Formula & Space group & System & Theory & Remark & Result & lab value \\
\hline
BaSi2 (barium silicide) & No. 191 & - & PBEsol & - & a-axis length 4.089 Å; unit-cell edge length c 4.998 Å & a = 4.39, c = 4.83 Å (diffraction) \\
Mg2Zn4S5N & Cm & close pair & r2SCAN & - & a-axis length 10.51 Å; cell parameter along the b axis 7.559 Å; unit-cell edge length c 11.39 Å; minimum distance between the two nitrogen atoms 3.451 Å & - \\
delafossite silver indium oxide & - & Sb-for-In substitution (Sb_In), site fraction 1/7 & r2SCAN & - & a-axis length 3.304 Å; unit-cell edge length c 19.09 Å; avg. dopant–NN distance (6 neighbors) 2.181 Å; change in cell volume per atom 1.930 % & - \\
LiTl2TiCl6 & No. 164 & - & HSE06 & - & a-axis length 7.116 Å; unit-cell edge length c 6.119 Å; crystal density 4.184 g/cc; mean NN distance 2.616 Å; minimum interatomic distance 2.420 Å & - \\
La2Ti2SiO9 & No. 12 & - & PBEsol & - & a-axis length 16.95 Å; cell parameter along the b axis 5.720 Å; unit-cell edge length c 7.604 Å; ∠(a, c) of the conventional cell 111.1 deg & a = 17.029, b = 5.742, c = 7.631 Å (diffraction structure determination, on the paper's own axes) \\
IrCuZn6 & No. 25 & - & r2SCAN & - & a-axis length 4.266 Å; cell parameter along the b axis 5.308 Å; unit-cell edge length c 4.750 Å & - \\
Cs2AgPbCl6 & I4/mmm & - & r2SCAN & - & a-axis length 7.583 Å; unit-cell edge length c 10.72 Å & - \\
In4Ga4Se7Te & Pm & - & r²SCAN+D3(BJ) & - & a-axis length 6.799 Å; cell parameter along the b axis 3.926 Å; unit-cell edge length c 16.69 Å & - \\
Na2YScSe4 & No. 10 & S-for-Se substitution (S_Se) (next to 3 Na, 2 Sc and 1 Y), dopant: S, 6.25% & HSE06 & - & a-axis length 6.959 Å; cell parameter along the b axis 4.016 Å; unit-cell edge length c 7.302 Å; avg. dopant–NN distance (6 neighbors) 2.859 Å; change in cell volume per atom -0.733 % & - \\
Ge3SSeTe & No. 8 & - & PBEsol & - & a-axis length 7.048 Å; cell parameter along the b axis 3.957 Å; unit-cell edge length c 9.614 Å; crystal density 5.655 g/cc; mean NN distance 2.618 Å; ∠(a, c) of the conventional cell 90.98 deg & - \\
In3Ga2P4As & I-4m2 & Se substituting for As, 1 in 5 & r2SCAN & - & a-axis length 4.072 Å; unit-cell edge length c 29.12 Å; avg. dopant–NN distance (4 neighbors) 2.703 Å; change in cell volume per atom 0.860 % & - \\
stannite CZGeS & - & P-for-Zn substitution (P_Zn), site fraction 1/4 & r2SCAN & - & a-axis length 5.332 Å; unit-cell edge length c 10.61 Å; avg. dopant–NN distance (4 neighbors) 2.418 Å; change in cell volume per atom 1.740 % & - \\
Co2Ni3Ru & P4/mmm & - & PBEsol & - & a-axis length 2.481 Å; unit-cell edge length c 10.70 Å; crystal density 9.959 g/cc; mean NN distance 2.466 Å; average bond length from Ru to its 12 closest atoms 2.546 Å & - \\
HfMn2Al4 & No. 139 & - & PBEsol & - & a-axis length 6.387 Å; unit-cell edge length c 5.043 Å; crystal density 6.397 g/cc; mean NN distance 2.567 Å; average bond length from Hf to its 4 closest atoms 2.711 Å & - \\
W5Al2C3 & No. 166 & Re-for-W substitution (Re_W) (site 3 of 3), site fraction 1/20 & r2SCAN & doubtful: the cells may differ in a second way, such as a distortion that only some of them made, so their differences needn't come from the stated change & a-axis length 3.006 Å; unit-cell edge length c 48.64 Å; change in cell volume per atom -0.286 % & - \\
CaZrMn4Si4 & No. 123 & Ta-for-Zr substitution (Ta_Zr), site fraction 1/4 & r2SCAN & - & a-axis length 3.798 Å; unit-cell edge length c 10.52 Å; avg. dopant–NN distance (16 neighbors) 3.038 Å; change in cell volume per atom -1.089 % & - \\
CaY2Au2CuIn3 & No. 8 & Pd-for-Au substitution (Pd_Au), site fraction 1/6 & r2SCAN & - & a-axis length 7.728 Å; cell parameter along the b axis 13.35 Å; unit-cell edge length c 3.867 Å; avg. dopant–NN distance (9 neighbors) 2.978 Å; change in cell volume per atom -0.419 % & - \\
GaAl7As8 & Amm2 & - & r2SCAN & - & a-axis length 4.017 Å; cell parameter along the b axis 16.05 Å; unit-cell edge length c 11.35 Å & - \\
LiSr4Fe3O12 & No. 229 & - & r2SCAN & - & a-axis length 7.657 Å & - \\
LaBiTe & No. 129 & Se-for-Te substitution (Se_Te), site fraction 1/8 & r2SCAN & - & a-axis length 4.487 Å; unit-cell edge length c 9.724 Å; avg. dopant–NN distance (5 neighbors) 3.210 Å; change in cell volume per atom -1.206 % & - \\
M-yttrium orthotantalate & - & Sn-for-Ta substitution (Sn_Ta), site fraction 1/4 & r2SCAN & - & a-axis length 7.047 Å; cell parameter along the b axis 10.96 Å; unit-cell edge length c 5.099 Å; avg. dopant–NN distance (4 neighbors) 1.998 Å; change in cell volume per atom 0.832 % & - \\
Co2NiAl5 & No. 166 & - & r2SCAN & - & a-axis length 2.716 Å; unit-cell edge length c 51.59 Å & - \\
MoNb2AlC3 & Cm & - & r2SCAN & - & a-axis length 5.389 Å; cell parameter along the b axis 3.111 Å; unit-cell edge length c 9.918 Å; crystal density 7.002 g/cc; mean NN distance 2.125 Å; average bond length from Nb to its 3 closest atoms 2.189 Å & - \\
TaMo7N8 & No. 8 & - & PBEsol & - & a-axis length 9.880 Å; cell parameter along the b axis 5.693 Å; unit-cell edge length c 5.644 Å & - \\